Computed values

B3InO6 (space group Ibam, #72); HSE06; calculated minimum vertical gap between the valence and conduction bands 4.71 eV
AsSi (space group P6_3/mmc, #194); HSE06; calculated minimum vertical gap between the valence and conduction bands 2.42 eV; calculated E_g (with SOC) 1.26 eV [experiment: AsSi (C2/m): band gap = 1.45 eV (powder, diffuse reflectance)]
O9P2Te2 (space group Cc, #9); HSE06; calculated minimum vertical gap between the valence and conduction bands 5.07 eV; calculated E_g (with SOC) 4.91 eV; crystallographic density D_x 4.40 g/cc; E_hull (compound itself excluded from the hull) -14 meV/atom [experiment: band gap = 4.3 eV]
CaF6Sn2 (space group P-1, #2); HSE06; calculated minimum vertical gap between the valence and conduction bands 4.37 eV
Fe2WO6 (space group Pbcn); HSE06; calculated minimum vertical gap between the valence and conduction bands 3.03 eV; crystallographic density D_x 6.88 g/cc; E_hull (compound itself excluded from the hull) 31 meV/atom
Mg2Sn2AsP3 (space group C2); HSE06; calculated minimum vertical gap between the valence and conduction bands 1.92 eV
GaH5Mg (space group Pnma, #62); HSE06; calculated minimum vertical gap between the valence and conduction bands 4.90 eV; calculated E_g (with SOC) 4.85 eV
Li3O4Ta (space group P2/c, #13); HSE06; calculated minimum vertical gap between the valence and conduction bands 6.39 eV; crystallographic density D_x 5.92 g/cc; E_hull (compound itself excluded from the hull) -20 meV/atom [experiment: Li3O4Ta (alloy, Fm-3m): smallest direct gap = 4.95 eV (diffuse reflectance)]
Ag2BeSnTe4 (space group I-42m, #121); HSE06; calculated minimum vertical gap between the valence and conduction bands 0.30 eV; calculated E_g (with SOC) 0.06 eV
TiVI6 (space group P-31m); HSE06; calculated minimum vertical gap between the valence and conduction bands 1.38 eV; calculated E_g (with SOC) 1.27 eV
MgMnO6Ti2 (space group R3, #146); r2SCAN+U+rVV10; calculated minimum vertical gap between the valence and conduction bands 2.56 eV
α-O3SiSr (space group C2/c, #15); HSE06; calculated minimum vertical gap between the valence and conduction bands 6.47 eV; crystallographic density D_x 3.63 g/cc; E_hull (compound itself excluded from the hull) -67 meV/atom [experiment: density = 3.65 g/cm³ (monoclinic)]